Calculated properties

Li2HfMoO6 [R3] was studied in PBEsol, where its reciprocal of the direction-averaged inverse hole effective mass equals 1.897 m_0.

Within r²SCAN, CuCoAl2 intermetallic [Fm-3m, #225] is found to have a V/N of 12.1 Å³ per atom.

Within WC, B2 IrAl [Pm-3m] (remark: doubtful) is found to have a density of electronic states g(E) within roughly 0.2 eV on either side of the Fermi level of 0.274 states/eV per atom.

MnNbAs2 [P-3m1] (+2% biaxial strain in the (0001) plane, other dimensions held) was studied in PBEsol, where its density of electronic states g(E) within roughly 0.2 eV on either side of the Fermi level equals 0.696 states/eV per atom, its Fermi velocity averaged over the Fermi surface equals 3.015 10⁵ m/s, its spin polarization ratio near the Fermi energy equals -25.79 %, its largest local spin magnetic moment μ_spin equals 2.385 Bohr magnetons, its strain energy per atom equals 9.963 meV per atom and its half-trace of the in-plane stress tensor (compression negative) equals 4.701 GPa.

PtCd4 [P4/nbm] was studied in MACE-MPA-0 (machine-learned potential), where its lowest zone-center optical phonon frequency (negative if imaginary) equals 32.84 cm-1.

Within PBE, SnSi4C5 [P3m1, #156] (biaxial ε∥ = -1.2%, (0001) plane) is found to have a computed band gap of 0.51 eV.

Within SevenNet-l3i5 (machine-learned potential), CaRu2HfO6 (calcium ruthenium hafnium oxide) [R32, #155] is found to have a lowest zone-center optical phonon frequency (negative if imaginary) of -228.5 cm-1.

CdMnSSe [P3m1] (spins alternating (10-11) planes) was studied in PBE, where its V/N equals 25.5 Å³ per atom.

nitratine (nitrate of soda) (shear strain of +1.5% between the [0001] and [11-20] directions) was studied in PBEsol (remark: doubtful), where its effective mass of electrons equals 2.36 m_0.

Ta7NbC2N2 [Pm] (-3.6% biaxial strain in the (010) plane, other dimensions held) was studied in r2SCAN+SOC, where its density of electronic states g(E) within roughly 0.4 eV on either side of the Fermi level equals 0.335 states/eV per atom.

Within PBEsol, ZrTi5N6 (zirconium titanium nitride) [C2/m, #12] (under uniaxial strain of +2.4% in the [010] direction, other dimensions fixed) is found to have a density of electronic states g(E) within roughly 0.4 eV on either side of the Fermi level of 0.408 states/eV per atom, a strain energy per atom of 8.771 meV per atom and a uniaxial tensile stress (negative in compression) of 11.56 GPa.

Ba2ZrPbO6 (barium zirconium lead oxide) [P4/mmm, #123] (lattice fixed to that of Ba2ZrTiO6) was studied in PBE, where its mean nearest-neighbour (NN) spacing equals 2.220 Å and its mean distance between the lead site and the 6 closest atoms equals 2.092 Å.

Within PBEsol, gold (Au) is found to have a K0 of 175 GPa. When it is measured, the bulk modulus is 167 GPa (fcc, 298 K).

Within rSCAN, cubic disilver oxide is found to have a computed min. direct gap of 0.235 eV. Measurements on it find a band gap of 1.2 eV.

Co2AgCu intermetallic [P2/m, #10] (biaxial ε∥ = +2.25%, (001) plane) was studied in EAM (force field), where its strain energy per atom equals 9.464 meV per atom and its half-trace of the in-plane stress tensor (compression negative) equals 4.920 GPa.

Within PBE+U, Lu2MnNiO6 [P21/c] is found to have a net magnetic moment μ of 0.50 μB per atom. Experiment gives Lu2MnNiO6 (P21/c) a saturation moment per atom of 0.52 μB (2.5 K, magnetometry).

LiYO2 [I41/amd] (on the lattice of LiInO2) was studied in LDA (remark: doubtful), where its reciprocal of the direction-averaged inverse hole effective mass equals 0.760 m_0.

Cd3HgS3Se [P3m1] was studied in SevenNet-0 (machine-learned potential), where its formation energy per atom equals -0.52 eV per atom.

K2PdC2 (potassium palladium carbide) [P-3m1, #164] was studied in r²SCAN, where its computed band gap equals 1.54 eV. As measured, K2PdC2 (P-3m1) has an optical gap of 2.55 eV (at the absorption edge's inflection point, at an unstated temperature, by diffuse reflectance, on a powder).

Within rVV10, WMoTe4 (tungsten molybdenum telluride) [P-6m2, #187] is found to have an a of 3.598 Å, a cell length c of 14.24 Å, a ρ of 8.219 g/cc and a mean nearest-neighbour (NN) spacing of 2.767 Å.

Within r²SCAN, InAl3O6 [R-3] is found to have a K0 of 194 GPa.

MoZn7 intermetallic [Fm-3m, #225] was studied in PBE, where its V/N equals 14.2 Å³ per atom.

Within GFN1-xTB (tight binding), SnSi5C3Ge3 [P3m1, #156] (remark: without LO-TO splitting) is found to have an ω_max(Γ) of 762 cm-1.

Within HSE06@PBE, AlNbO4 [P-4m2] (at 4 GPa) is found to have a computed band gap of 4.29 eV.

Within r²SCAN, tantalum(IV) carbide (TaC) [P6_3/mmc, #194] is found to have a density of electronic states g(E) within roughly 0.2 eV on either side of the Fermi level of 0.419 states/eV per atom and a Fermi velocity averaged over the Fermi surface of 6.365 10⁵ m/s.

CdZnSSe [Pmm2, #25] (uniaxial strain ε = +1.2% along [010]) was studied in Stillinger-Weber (force field), where its V/N equals 23.9 Å³ per atom.

Within PBEsol, Ga5As4Sb [R3m] (-1.2% uniaxial strain along [0001]) is found to have a cell length c of 49.28 Å, a ρ of 5.402 g/cc, a mean nearest-neighbour (NN) spacing of 2.453 Å, a shortest Sb–X distance (X in the first shell) of 2.556 Å, a maximum first-shell bond length around antimony of 2.622 Å and a mean lateral strain ε_lat of 0.242 %.

NbTi3O8 (niobium titanium oxide) [P2/m, #10] (biaxial ε∥ = +1%, (010) plane) was studied in WC (remark: doubtful), where its density of electronic states g(E) within roughly 0.4 eV on either side of the Fermi level equals 0.308 states/eV per atom.

Within rev-vdW-DF2, WMoSe4 (tungsten molybdenum selenide) [P-3m1, #164] (lattice fixed to that of WMoS4) is found to have a mean nearest-neighbour (NN) spacing of 2.507 Å and a mean distance between the selenium site and the 3 closest atoms of 2.507 Å.

rhombohedral bismuth iron oxide (uniaxial strain ε = -0.8% along [0001]) was studied in PBE (remark: not the ground state), where its net magnetic moment μ equals 0.75 μB per atom. In experiments on BiFeO3 (perovskite), the saturation moment per atom is 0.01 μB (in a saturating field, 5 K, weak ferromagnetism of canted antiferromagnet, epitaxial film, SQUID magnetometry).

Within MACE-MPA-0+D3(BJ) (machine-learned potential), ScGaO3 [P63/mmc] is found to have a formation energy per atom of -2.92 eV per atom.

Within MACE-MPA-0 (machine-learned potential), ZrCoH3 [Cmcm] (+3% biaxial strain in the (001) plane, other dimensions held) is found to have a strain energy per atom of 15.10 meV per atom and a half-trace of the in-plane stress tensor (compression negative) of 9.443 GPa.